GaAuMn6C2 (P4/mmm), +1% biaxial strain in the (100) plane | PBE | lattice constant c 7.841 Å | density 8.566 g/cm³ | mean distance to the nearest neighbour 2.108 Å | shortest distance from C to its first shell of neighbours 1.945 Å | longest distance from C to its first shell of neighbours 1.983 Å | strain normal to the (100) plane -0.946 %
Cr3BTeO9 (P63) | r2SCAN | net moment 0.64 μB/atom
CuAu-ordered GaP0.5As0.5 | PBE+D3(BJ) | elastic constant C33 120.4 GPa | elastic constant C44 60.44 GPa | Poisson's ratio (Hill average) 0.243 | Vickers hardness (empirical estimate) 7.162 GPa | longitudinal speed of sound in a polycrystal 5.424 km/s | transverse speed of sound in a polycrystal 3.161 km/s
IrCu2Al3 (Cmmm) | LDA | density of states within about 0.2 eV of the Fermi level 0.239 states/eV per atom
Sn4CuAg11 (Amm2), +2.4% biaxial strain in the (001) plane | PBE | longest distance from Sn to its first shell of neighbours 3.122 Å | strain normal to the (001) plane -3.038 %
TaScBa2O6 (P4/mmm) | PBE (remark: doubtful) | mean electron mass 0.45 m_e
Ba2MnCdO4 (P4/mmm), -2.4% biaxial strain in the (001) plane | MACE-MPA-0 (machine-learned potential) | energy relative to the unstrained cell 7.805 meV/atom | mean in-plane stress, positive in tension -2.929 GPa
ordered Ta0.25Nb0.75P (R-3m) | PBE (remark: doubtful: it includes the strain energy of another functional's geometry) | energy of formation -0.60 eV/atom
ordered Sn0.5Ge0.5 (P63mc) | PBEsol | volume 28.5 Å³/atom
1T-PtSe2 (P-3m1), +2.4% uniaxial strain along [1-100], other dimensions held | PBE+D3(BJ) | mean distance to the nearest neighbour 2.533 Å | shortest distance from Se to its first shell of neighbours 2.533 Å | longest distance from Se to its first shell of neighbours 2.552 Å
Zn2HfSiO6 (P21/c) | LDA (remark: doubtful: it includes the strain energy of another functional's geometry) | energy of formation -2.65 eV/atom
WMoO6 (P21), +3.38% shear strain between [100] and [010] | PBEsol | calculated smallest direct gap 1.323 eV
K2CuAs (Cmcm) | PBE | lowest optical phonon at the zone centre (negative if imaginary) 62.23 cm⁻¹
AlAgCoTi (P4mm) | WC | density of states within about 0.2 eV of the Fermi level 0.882 states/eV per atom
In2NP (Pmc21) | r²SCAN+rVV10 | calculated band gap 0.00 eV
AlInSc3N5 (C2/c) | PET-OMat-S (machine-learned potential) | energy of formation -1.31 eV/atom
CuPt-ordered InGaAs2 (R3m), +1.5% uniaxial strain along [0001] | SevenNet-0+D3(BJ) (machine-learned potential) | energy relative to the unstrained cell 1.274 meV/atom | uniaxial stress, positive in tension 1.089 GPa
AlB5N6 (P3m1), +2% uniaxial strain along [1-100] | PBEsol | calculated smallest direct gap 4.523 eV
Ni2SiO4 spinel | PBEsol | lattice constant a 8.021 Å | density 5.391 g/cm³ | mean distance to the nearest neighbour 1.775 Å | shortest distance from Si to its first shell of neighbours 1.666 Å | longest distance from Si to its first shell of neighbours 1.666 Å; vs measured: a = 8.043 Å (γ (spinel), 296 K, X-ray diffraction), density = 5.35 g/cm³ (spinel, 298 K, X-ray)
Pb2SSe (R-3m) | HSE06@PBE | calculated band gap 0.61 eV; vs measured: PbS0.5Se0.5 (alloy, Fm-3m): band gap = 0.33 eV (300 K)
infinite-layer CoCaO2 (P4/mmm), -1% uniaxial strain along [100] | PBE | volume 11.7 Å³/atom
TiSSe, sheet, on the lattice of SnSSe | PBEsol (remark: doubtful) | electron affinity 5.58 eV
VSe2, atomically thin sheet | PBE | work function 5.00 eV
fcc Ni | revPBE | elastic constant C12 145.4 GPa | elastic constant C44 121.2 GPa | largest spin moment on one atom 0.615 μB | Poisson's ratio (Hill average) 0.291 | longitudinal speed of sound in a polycrystal 5.854 km/s | transverse speed of sound in a polycrystal 3.179 km/s; vs measured: C12 = 152 GPa (fcc, single crystal), C44 = 123.5 GPa (single crystal, 298 K), ordered moment = 0.6 μB (for Ni, reduced to saturation at 0 K), Poisson's ratio = 0.312 (polycrystal, 293 K, soft), longitudinal speed of sound = 5.63 km/s (293 K, isotropic solid), transverse speed of sound = 3000 m/s (298 K)
InScYN3 (I4mm) | HSE03 | calculated smallest direct gap 1.539 eV
Al4Cu2Ni3Ir (P3m1) | PBEsol | energy of formation -0.37 eV/atom
NiCo2Fe3 (Cmmm), -0.75% biaxial strain in the (010) plane | MACE-MPA-0 (machine-learned potential) | volume 11.6 Å³/atom
SiC2 (P-3m1), +0.5% biaxial strain in the (0001) plane | optB86b-vdW | calculated smallest direct gap 2.298 eV
GeBi2Te4, sheet | SCAN (remark: doubtful) | electron affinity 4.97 eV
Ag3V (Pm-3m), +1% uniaxial strain along [111] | MACE-MPA-0 (machine-learned potential) | energy relative to the unstrained cell 0.519 meV/atom | uniaxial stress, positive in tension 0.934 GPa
TlZnFeCr (P4mm) | PBE+rVV10L (remark: not the ground state) | net moment 1.34 μB/atom
W5ZrN6 (P-31m), +0.5% uniaxial strain along [1-100] | PW91 | density of states within about 0.4 eV of the Fermi level 0.436 states/eV per atom